DFT results

Compound, Symmetry, System, Functional, Remark, Result, experimental value
Sn, Cmce, -, CHGNet 0.3.0 (machine-learned potential), doubtful: it relaxed to a cell whose proportions differ from the given one's by over 8%, atomic volume 28.6 A^3/atom, "Sn (I41/amd): volume 27.06 Å³/atom (298 K, diffraction)"
AgZn5, P-62m, -, DFT-PBEsol, -, electronic density of states near the Fermi level (within about 0.4 eV) 0.184 states/eV per atom, -
Cu2GaZn3, "P-4m2, #115", in the Cu2GaAl3 lattice, DFT-PBEsol, -, calculated band gap 0.00 eV, -
In2Al4AsP3Sb2, "C2, #5", -, DFT-HSE06, -, calculated Eg^dir 1.223 eV, -
Mg2RuIn3, "R-3m, #166", -, HISS, -, electronic density of states near the Fermi level (within about 0.4 eV) 0.312 states/eV per atom; VRH shear modulus G 37.45 GPa; VRH Young's modulus 97.61 GPa; single-crystal elastic constant C11 109.8 GPa; single-crystal elastic constant C12 59.31 GPa; single-crystal elastic constant C13 59.85 GPa, -
RbLaTl2I6, "R3, #146", -, DFT-PBEsol, -, bulk elastic modulus 11 GPa, -
AgCuCdSiS4, "I-4, #82", -, HISS+SOC, -, calculated band gap 2.64 eV, -
Sr9P5N, Cm, -, PET-OMat-S (machine-learned potential), -, highest Γ-point phonon frequency of the simulation cell 310.2 cm⁻¹, -
Pd8TeS, "P-4, #81", -2.4% biaxial strain parallel to (001), r2SCAN+SOC, -, "electronic density of states near the Fermi level (within about 0.2 eV) 0.452 states/eV per atom; strain energy per atom 6.933 meV atom⁻¹; average in-plane normal stress (+ tensile, − compressive) -2.753 GPa", -
Cs2NaIrCl6, "P-3m1, #164", -, PET-OMAD-S (machine-learned potential), -, wavenumber of the lowest-lying optical phonon at the Brillouin zone centre (negative if imaginary) 45.85 cm⁻¹, -
NbW4RuC6, P-6m2, -, DFT-PBEsol, -, bulk elastic modulus 378 GPa, -
KAsS2, "P-3m1, #164", -, DFT-r2SCAN, without LO-TO splitting, highest phonon wavenumber at q = 0 (without LO–TO splitting) 279 cm⁻¹, -
ZrMn2O6, P-31m, on the lattice of TiMn2O6, SevenNet-0 (machine-learned potential), -, wavenumber of the lowest-lying optical phonon at the Brillouin zone centre (negative if imaginary) 80.76 cm⁻¹, -
Nb2Pt, "I4/mcm, #140", -1.6% biaxial strain parallel to (001), DFT-r2SCAN, without LO-TO splitting, highest phonon wavenumber at q = 0 (without LO–TO splitting) 261 cm⁻¹, -
ScMo5, "C2/m, #12", +1.5% biaxial strain parallel to (001), HSEsol, -, "electronic density of states near the Fermi level (within about 0.2 eV) 0.547 states/eV per atom; strain energy per atom 9.486 meV atom⁻¹; average in-plane normal stress (+ tensile, − compressive) 6.134 GPa", -
Ge3Sn6C, R3m, -, DFT-HSE06, -, electronic density of states near the Fermi level (within about 0.2 eV) 0.107 states/eV per atom, -
VAgZn2, "P4/mmm, #123", -, PET-OMAD-S (machine-learned potential), -, VRH shear modulus G 41.28 GPa; VRH Young's modulus 111.7 GPa; single-crystal elastic constant C11 214.4 GPa; single-crystal elastic constant C12 69.33 GPa; single-crystal elastic constant C13 111.2 GPa; single-crystal elastic constant C33 140.2 GPa, -
InGaTe2, P4/mmm, at 1.5 GPa, DFT-PBEsol, doubtful, electronic density of states near the Fermi level (within about 0.2 eV) 0.439 states/eV per atom; Fermi velocity averaged over the Fermi surface 8.034 10⁵ m/s, -
MnSiAl, P42/mmc, -, DFT-r2SCAN, doubtful, single-crystal elastic constant C44 81.76 GPa; ν_VRH 0.214; polycrystalline longitudinal sound velocity 7.405 km s⁻¹; transverse sound velocity vt of the polycrystalline aggregate 4.466 km s⁻¹; Debye temperature ΘD from the average sound velocity 599.5 K, -
RbY2TlSe4, P-6m2, -, DFT-PBEsol, -, wavenumber of the lowest-lying optical phonon at the Brillouin zone centre (negative if imaginary) 37.99 cm⁻¹; direction-averaged optical dielectric constant 6.871; directionally averaged lattice thermal conductivity κL at 300 K 1.545 W/mK; lattice contribution to the thermal conductivity normal to the c axis at 300 K 1.929 W/mK; lattice thermal conductivity κL along c at 300 K 0.776 W/mK; isotropic average of the lattice thermal conductivity tensor at 300 K in the absence of isotopic disorder 1.553 W/mK, -
In2GaAsSb2, "Cm, #8", -, WC, -, electronic density of states near the Fermi level (within about 0.2 eV) 0.406 states/eV per atom, -
TiW2, "Cmme, #67", -, LAK, -, electronic density of states near the Fermi level (within about 0.2 eV) 1.006 states/eV per atom, -
w-boron nitride, "P63mc, #186", "+1% (11-20) biaxial strain, out-of-plane dimension fixed", revM11, -, calculated Eg^dir 15.37 eV, "BN (hexagonal (layered), P63/mmc): smallest direct gap 6.42 eV (film, 300 K, photocurrent excitation spectroscopy)"
BaIrRh, "Imma, #74", -, DFT-HSE06, -, Debye temperature ΘD from the average sound velocity 239.0 K, -
CsHSe, "P-1, #2", -, DFT-HSE06, -, atomic volume 35.1 A^3/atom, -
half-Heusler DyPtBi, -, -, DFT-PBEsol, -, lattice constant a 6.664 Å; density ρ 12.72 g/cm^3; ⟨dNN⟩ 2.886 Å; mean separation ⟨d⟩ between bismuth and its 4 closest neighbors 2.886 Å, a = 6.644 Å (single crystal)
CoTeI, "Pmmn, #59", "+2.4% [100] uniaxial strain, lateral dimensions fixed", r2SCAN+rVV10, -, electronic density of states near the Fermi level (within about 0.2 eV) 0.332 states/eV per atom; strain energy per atom 5.897 meV atom⁻¹; tension-positive uniaxial stress 2.949 GPa, -
monoclinic Y2O3, C2/m, +2.25% uniaxial strain along [100], DD-RSH-CAM, -, calculated Eg^dir 7.282 eV, unstrained Y2O3 (Ia-3): band gap 5.6 eV (approximate)
Sn2AsSe, "R-3m, #166", in the Sn2AsTe lattice, SCAN+rVV10, -, electronic density of states near the Fermi level (within about 0.2 eV) 0.590 states/eV per atom; Fermi velocity averaged over the Fermi surface 6.459 10⁵ m/s, -
Y4AsS3, "I4/mmm, #139", in the Y4SbS3 lattice, DFT-PBEsol, -, electrical resistivity at 300 K 26.3 μΩ-cm, -
MgScAg4, F-43m, -, DFT-r2SCAN, -, density ρ 7.207 g/cm^3; ⟨dNN⟩ 2.888 Å; lattice constant a 7.728 Å; mean separation ⟨d⟩ between silver and its 6 closest neighbors 2.732 Å, -
K3Cu2AgC6, "C2/m, #12", -, DFT-HSE06, -, calculated band gap 3.01 eV, -